## CoRhO<sub>2</sub>(OH)<sub>2</sub> (space group C2/m, #12)
HSE06 results
calculated band gap: 2.90 eV

## cubic perovskite SrTaO<sub>3</sub>
r2SCAN results
formation energy: -3.12 eV per atom

## WS2: monolayer WS2 with 1 O and 2 H added, and 2 W removed, structure 94adc2
PBEsol results
energy from the start: -2.01 eV

## ScCoSb (space group F-43m, #216)
r2SCAN results
formation energy: -0.62 eV per atom

## HfO2: monoclinic HfO2 with 2 Ti and 2 H added, and 2 Hf removed, structure ecdf39
PBEsol results
energy from the start: -1.05 eV

## BiInF8 (space group P6222)
HSE06 results
calculated least direct gap: 3.77 eV

## YAcF<sub>6</sub> (space group P-6, #174)
PBEsol ΔSCF, scaled to measurement results
estimated energy of Ce³⁺'s lowest 4f-5d absorption: 5.13 eV

## Cs4LiSiO4 (space group P-1), (010) surface
PBE results
surface energy: 0.05 J/m²

## BaPb(OH)4 (space group P2)
r²SCAN+rVV10 results
density: 5.27 g/cm³
energy above competing phases: 66 meV/atom

## Y<sub>5</sub>Pd<sub>2</sub>Sb (space group I4/mcm, #140)
r2SCAN results
formation energy: -0.83 eV per atom

## IrPS (space group P213)
r2SCAN results
magnetic moment: 0.00 μB per atom

## InSe: monolayer InSe with 2 O and 1 H added, and 1 In and 1 Se removed, structure a99adb
PBEsol results
energy from the start: 0.07 eV